First-principles data

| compound | symmetry | system | expt. | method | remark | cell volume per atom [Å³/atom] |
|---|---|---|---|---|---|---|
| ordered PbGe0.5Sn0.5 | P3m1 | - | - | PBEsol | - | 34.4 |
| NaCO2 | P21/c | - | volume = 11.71 Å³/atom (140 K, diffraction) | PET-OMAD-S (machine-learned potential) | - | 11.9 |
| cubic PbHfO3 | Pm-3m | - | PbHfO3 (Pbam): volume = 13.97 Å³/atom (diffraction) | r2SCAN | - | 14.0 |
| GaAl2As3 | P3m1 | - | - | LDA | - | 22.4 |
| Zr4O7Te | Pmm2 | uniaxial strain ∥ [010]: -1.2% | - | PBEsol | - | 14.0 |
| LaTaO4 | Cmmm | - | LaTaO4 (Cmc21): volume = 13.63 Å³/atom (diffraction) | PBEsol | - | 14.6 |
| BaMnGe | P4/nmm | - | volume = 26.93 Å³/atom (diffraction) | PBE | - | 29.6 |
| TiZn | P-6m2 | - | - | AM05 | - | 15.0 |
| Ba2CaIrO6 | Fm-3m | - | volume = 14.63 Å³/atom (298 K, diffraction) | PBEsol | not the ground state | 14.6 |
| monoclinic ZrMo2O8 | C2/c | -1.5% biaxial strain parallel to (010) | unstrained ZrMo2O8 (C2/c): volume = 13.00 Å³/atom (diffraction) | PBE | - | 13.3 |
| CdSe | P3221 | - | CdSe (P63mc): volume = 28.05 Å³/atom (diffraction) | PET-MAD-S 1.6+D3(BJ) (machine-learned potential) | - | 24.7 |
| ordered CdS0.5Se0.5 | P3m1 | - | - | PET-MAD-S 1.6 (machine-learned potential) | - | 27.0 |